First-principles data

hexagonal AlN (No. 187) / PBEsol (remark: doubtful: the gap is so narrow that the bands may be crossed or inverted) / calculated minimum vertical band gap 1.505 eV; vs expt.: AlN (F-43m): smallest direct gap = 5.93 eV (film, spectroscopic ellipsometry)
K5Cl4I (R-3m), at 4 GPa / HSE06 / calculated minimum vertical band gap 5.123 eV